Calculated properties

Task: estimate the HSE result for the (100) surface of Si7C in I-42m (10.3 Å film).
Answer: electron affinity 4.49 eV

Q: What does r2SCAN+SOC give for the Ga_Al defect (3-fold site) in Ba₃Al₅ in P6₃/mmc, No. 194 (1 in every 20 substituted)?
A: The substitution energy is -0.50 eV.

Task: estimate the GGA-PBEsol result for HfSeTe in F-43m.
Answer: formation energy -1.03 eV/atom

Task: estimate the HSE result for Pd9Cu2Bi in P4/mmm.
Answer: density of states within about 0.4 eV of the Fermi level 0.541 states/eV per atom

Q: What does DD-r2SCANH give for M-YTaO₄?
A: The calculated widest gap near the Fermi level is 6.702 eV and the calculated gap between filled and empty levels is 6.702 eV.
In the lab, it shows a band gap of 5.0 eV (transmittance).

Task: estimate the LDA result for the Oᵢ[0] defect in KCdN₃O₆ in R3, No. 146 (33-atom simulation cell, with respect to the elemental phases) (remark: doubtful: it includes the strain energy of another functional's geometry).
Answer: formation energy -1.03 eV

Task: estimate the PBEsol0 result for the S_O defect (site 1 of 3) in monoclinic Sr₂CaWO₆ (1 in every 24 substituted) (remark: doubtful: the cell isn't fully relaxed).
Answer: calculated widest gap near the Fermi level 4.492 eV and calculated gap between filled and empty levels 4.492 eV
When undoped Sr2CaWO6 (double perovskite, P21/c) is measured, the band gap is 3.51 eV (powder, optical gap quoted from earlier work).

Q: What does HSE give for the S_O defect (site 1 of 6) in La₃LuO₆ in Pm, No. 6 (1 in every 18 substituted) (remark: doubtful: two programs disagree under PBEsol)?
A: The substitution energy is 2.32 eV.

Task: estimate the HSE result for Na₂GeS₃ in P2₁/c, No. 14.
Answer: lattice constant a 6.937 Å, lattice constant b 15.49 Å, lattice constant c 5.826 Å and β of the conventional cell 113.4 °

Task: estimate the r²SCAN result for TiSe₂O₆ in P2₁/c, No. 14.
Answer: density 3.949 g/cm³, mean distance to the nearest neighbour 1.730 Å, lattice constant a 4.771 Å, lattice constant b 8.340 Å, lattice constant c 6.819 Å and β of the conventional cell 110.7 °
Measurements on it find a = 4.741, b = 8.255, c = 6.755 Å (crystal structure determination, on the paper's own axes).

Task: estimate the TPSS result for Nb₃ON₂ in P4/mmm, No. 123.
Answer: calculated band gap 0.00 eV

Q: What does PET-OMat-S (machine-learned potential) give for TiVMo₂N₄ in P6̄m2, No. 187?
A: The volume is 9.6 Å³/atom.

Task: estimate the r²SCAN result for LiVPO5 in Pnma.
Answer: calculated widest gap near the Fermi level 1.332 eV and calculated gap between filled and empty levels 0.829 eV

Task: estimate the r²SCAN result for a neutral Sr vacancy in Sr2ScSbO6 in I4/m (30-atom cell).
Answer: net spin moment of the cell 2 μB and largest spin moment on one atom 0.179 μB

Q: What does PET-OMat-S+D3(BJ) (machine-learned potential) give for a SrCaNI(112̄0) slab in R3̄m, No. 166 (film 7.7 angstroms in thickness)?
A: The surface energy is 0.66 J/m2.

Task: estimate the HSE result for the Nb_Mo[0] defect in Ti₄NbMo₃C₄ in R3m, No. 160 (24-atom host supercell).
Answer: density of states within about 0.4 eV of the Fermi level 0.573 states/eV per atom

Q: What does r²SCAN give for the V_O[0] defect (4-fold site) in AcScO₃ in Imma, No. 74 (30-atom host supercell)?
A: The calculated widest gap near the Fermi level is 2.864 eV and the calculated gap between filled and empty levels is 1.404 eV.

Task: estimate the r2SCAN+D3(BJ) result for an IrIn₂O₆(001) slab in P4₂/mnm, No. 136 (film 14.7 angstroms in thickness).
Answer: work function 4.74 eV

Task: estimate the r2SCAN-L result for NaHgSe in C2/m, No. 12.
Answer: calculated smallest direct gap 1.722 eV

Task: estimate the r²SCAN result for an In₂Al₃P₂As₃(100) slab in C2, No. 5 (film 4.5 angstroms in thickness).
Answer: electron affinity 4.83 eV

Q: What does rMS-RPBEl give for the In_Sn defect (site 1 of 4) in Sn₄GeS₄Se in Cm, No. 8 (1 in every 12 substituted) (remark: doubtful: the moment doesn't fit the electron count, so bands are partly filled on this k-mesh)?
A: The net spin moment of the cell is 0.756 μB and the largest spin moment on one atom is 0.141 μB.

Q: What does GGA-PBEsol give for the Ga_Hf[0] defect in Hf₃Rh₂NiGa₃ in P31m, No. 157 (27-atom host supercell)?
A: The density of states within about 0.4 eV of the Fermi level is 0.500 states/eV per atom.

Task: estimate the LDA result for TiSe₂S in P2₁/m, No. 11.
Answer: density of states within about 0.4 eV of the Fermi level 0.154 states/eV per atom

Task: estimate the HSE result for the Baᵢ[0] defect in Ba₃VO₅ in I4/mcm, No. 140 (36-atom simulation cell, with respect to the elemental phases).
Answer: formation energy 4.18 eV